DFT results

DFT-HSE06 predicts that HfNbN3 (No. 62) has a cell volume per atom of 10.5 Å³ per atom.
PBE0 predicts that Sr2Hf7O16 (No. 148) has a bandgap calculated with the PBE0 hybrid functional of 6.90 eV.
r²SCAN+rVV10 gives La2AlGe2 (No. 71) a crystallographic density Dx of 6.15 g cm⁻³, a formation energy with respect to competing phases of 71 meV atom⁻¹, an atomization energy per atom of 4.87 eV per atom and a density of states at the Fermi energy of 0.40 per eV per atom.
DFT-PBEsol gives iron diboride (FeB2) (No. 62) a crystallographic density Dx of 6.10 g cm⁻³ and a formation energy with respect to competing phases of -68 meV atom⁻¹.
r²SCAN+U, scaled to measurement predicts that Ca2Al2O5 (Ima2) has a r²SCAN+U emission energy Eem of Mn²⁺ of 1.91 eV.
DFT-r2SCAN predicts that Sr8CdMn3Ge8O4S24 (No. 82) has a bulk elastic modulus of 46 GPa.
DFT-r2SCAN gives ThPtGa (No. 189) a crystallographic density Dx of 12.94 g cm⁻³, a formation energy with respect to competing phases of -42 meV atom⁻¹, an atomization energy per atom of 5.96 eV per atom and a density of states at the Fermi energy of 0.35 per eV per atom.
DFT-r2SCAN predicts that a neutral missing zirconium atom (v(Zr)) in C15 ZrCo2 has a change in net magnetic moment per vacancy of -0.04 Bohr magnetons.
DFT-r2SCAN gives Rb2WF6 (No. 164) a cell volume per atom of 16.6 Å³ per atom.
r²SCAN+rVV10 predicts that Ag8Cd4Sn3ReSe12S4 (No. 8) has a crystallographic density Dx of 5.80 g cm⁻³, a formation energy with respect to competing phases of 105 meV atom⁻¹ and an atomization energy per atom of 3.25 eV per atom.
r²SCAN+rVV10 predicts that Ti3Mo2Si3 (Amm2) (remark: the magnetic order is undecided) has a max. atomic moment of 0.13 Bohr magnetons, a μ_0M_s of 0.04 T and an absolute DOS spin polarization at EF of 3 %.
the study of doping limits (r²SCAN, against HSE06's band edges) predicts that CaZrN2 (R-3m) has a CBM energy minus n-type Fermi-level pinning energy of -1.07 eV, a p-type dopability limit above the valence band edge of 0.55 eV and a larger of the n-type and p-type doping limits of 0.55 eV.
DFT-r2SCAN gives ZrRh (No. 63) a cell volume per atom of 18.1 Å³ per atom. In experiments on ZrRh (Pm-3m), the volume is 17.89 Å³/atom (diffraction).
DFT-r2SCAN predicts that RuRh (No. 187) has a bulk elastic modulus of 313 GPa.
DFT-r2SCAN gives Ti4C3O (No. 166) a bulk elastic modulus of 242 GPa.
DFT-r2SCAN predicts that the Sc6Ga2O(20-21) surface (No. 164) (remark: on (20−21), next to Sc) has a H2 dissociation barrier relative to the adsorbed molecule at the r2SCAN level of 0.18 eV, a H2 dissociation TS energy (r2SCAN) of -0.03 eV and a final-state energy for H2 dissociation onto adjacent sites (r2SCAN) of -1.44 eV.